Calculated properties

With PET-OMat-S (machine-learned potential), we obtain for orthorhombic Au2Cs4AsSb (Amm2) a formation energy from the elements of -0.52 eV/atom.

With PBEsol, we obtain for trigonal Bi2CF2 (P-3m1) a single-crystal elastic constant C44 of 39.07 GPa, a ν (Hill average) of 0.299, a vL (polycrystal) of 3.410 km s⁻¹, a polycrystalline transverse sound velocity of 1.824 km s⁻¹ and an elastic-constant Debye temperature TD of 237.1 K.

Calculations on monoclinic lithium chromium iron oxide (Li4CrFe3O8) (P2/m) (-2.4% biaxial strain in the (001) plane) with LDA (remark: doubtful) yield an electronic density of states near the Fermi level (within about 0.4 eV) of 0.638 states/eV per atom, a spin polarization P close to the Fermi level of 4.76 % and a largest local magnetic moment (spin contribution) of 3.654 Bohr magnetons.

Calculations on orthorhombic strontium calcium palladium oxide (SrCaPd2O6) (Amm2) (-2.4% uniaxial strain along [010], other dimensions held) with TASK yield a mh* (harmonic average over directions) of 2.083 m_0.

With PET-OMAD-S (machine-learned potential), we obtain for monoclinic CdPbSSe (P2/m) a formation energy from the elements of -0.46 eV/atom.

Calculations on monoclinic cesium magnesium iodide (CsMg2I5) (C2) with PET-OMat-S (machine-learned potential) yield a formation energy from the elements of -1.29 eV/atom.

With r²SCAN+rVV10, we obtain for trigonal tin sulfide (Sn5S7) (P-3m1) a volume per atom of 23.2 Å3/atom.

With r2SCAN, we obtain for hexagonal RhCo7 intermetallic (P-6m2) (+2.4% biaxial strain in the (11-20) plane) a magnetization M of 1.71 μB/atom.

Calculations on monoclinic iron nickel telluride (FeNi2Te4) (C2/m) with PBEsol+DMFT yield a maximum PM-phase persistent d-shell moment of 0.548 Bohr magnetons, a maximum equal-time d-shell moment of 1.749 Bohr magnetons and a QP mass enhancement of 1.427.

Calculations on tetragonal HgBeSi2As4 (I-4) with PBEsol (remark: doubtful) yield an electron effective mass of 0.27 m_0.

Calculations on L12 GaPt3 with r2SCAN yield an electronic density of states near the Fermi level (within about 0.2 eV) of 0.637 states/eV per atom and an average vF of 3.639 10⁵ m/s.

Calculations on orthorhombic zirconium aluminum nitride (Zr3AlN) (Cmcm) (+3% uniaxial strain along [001]) with LDA yield a calculated Eg of 0.00 eV.

Calculations on cubic ordered In0.5Ga0.5Se (Fd-3m) with r2SCAN yield an electronic density of states near the Fermi level (within about 0.4 eV) of 0.285 states/eV per atom and an energy relative to the ordered P4/mmm structure of -15.21 meV atom⁻¹.

Calculations on TlAlF6 (R-3) with vdW-DF-cx yield a formation energy from the elements of -2.65 eV/atom.

With revTPSS, we obtain for tetragonal Ga2CuPS2 (I-4m2) (+3% uniaxial strain along [001]) an electron effective mass of 0.14 m_0.

With PET-OMAD-S (machine-learned potential), we obtain for orthorhombic Cu3Ga2Sn intermetallic (Amm2) a volume per atom of 15.2 Å3/atom.

Calculations on hexagonal La2PtBi2 intermetallic (P63/mmc) with SevenNet-l3i5 (machine-learned potential) yield a modulus of rigidity (Hill average) of 16.61 GPa, a modulus of elasticity (Hill average) of 45.98 GPa, a single-crystal elastic constant C11 of 102.9 GPa, a single-crystal elastic constant C12 of 82.64 GPa, a single-crystal elastic constant C13 of 50.14 GPa and a single-crystal elastic constant C33 of 65.44 GPa.

Calculations on rhombohedral SrAsH (R3m) (-1.5% biaxial strain in the (0001) plane) with r²SCAN-L yield a mh* (harmonic average over directions) of 0.303 m_0, a 50th-percentile optical transition energy of 4.332 eV, a strain energy of 2.659 meV atom⁻¹ and an average in-plane normal stress (+ tensile, − compressive) of -1.186 GPa.

With r2SCAN, we obtain for AuAgC4N4 (P2/c) (remark: doubtful: it includes the strain energy of another functional's geometry) a formation energy from the elements of 0.56 eV/atom.

Calculations on monoclinic silver hafnium selenide (Ag2HfSe3) (C2/m) (at 3 GPa) with PBEsol yield a volume per atom of 21.3 Å3/atom.

Calculations on TiIr2Al (Fm-3m) with LDA yield an electronic density of states near the Fermi level (within about 0.2 eV) of 1.221 states/eV per atom and an average vF of 2.155 10⁵ m/s.

Calculations on 2H-TaS2 (P63/mmc) (-1.2% uniaxial strain along [1-100]) with optB88-vdW yield an electronic density of states near the Fermi level (within about 0.2 eV) of 0.802 states/eV per atom, a strain energy of 1.564 meV atom⁻¹ and a uniaxial tensile stress (negative in compression) of -2.177 GPa.

With r²SCAN+D3(BJ), we obtain for C7H5NS5 (P-1) a volume per atom of 13.7 Å3/atom.

With PET-OMAD-S (machine-learned potential), we obtain for tetragonal Cd4Na2KCsP4 (I4mm) a formation energy from the elements of -0.30 eV/atom.

Calculations on monoclinic lithium lanthanum ruthenium oxide (LiLa2RuO6) (P21/c) (+2.4% biaxial strain in the (001) plane) with r2SCAN yield a volume per atom of 12.6 Å3/atom. In experiments on unstrained LiLa2RuO6 (P21/c), the volume is 12.20 Å³/atom (diffraction).

With SevenNet-0 (machine-learned potential), we obtain for tetragonal AgGaSe2 (silver gallium selenide) (P42/m) a volume per atom of 35.2 Å3/atom. Experimentally, AgGaSe2 (I-42d) has a volume of 24.26 Å³/atom (diffraction).

Calculations on rhombohedral praseodymium gold oxide (PrAuO3) (R-3c) (on the lattice of PrCuO3) with SOGGA yield a magnetization M of 0.39 μB/atom.

Calculations on Mg2GdAg (I4/mmm) with HSEsol yield a magnetization M of 0.00 μB/atom.

With PBEsol, we obtain for monoclinic Pt2NiAgCo8 intermetallic (P2/m) (-2% uniaxial strain along [010]) a magnetization M of 1.25 μB/atom.

Calculations on Cs2ScCl5 (P4/mmm) with HSE06 yield a lattice parameter a of 7.621 Å, a c of 5.055 Å, a ρ_calc of 2.760 g/cc and a mean nearest-neighbour (NN) spacing of 2.784 Å.

Calculations on tetragonal CoPt4Fe3 intermetallic (I4/mmm) with v2-sregTM (remark: not the ground state) yield a calculated Eg of 0.00 eV.

With MACE-MPA-0 (machine-learned potential), we obtain for monoclinic TlAsP2Se6 (P21) a formation energy from the elements of -0.18 eV/atom.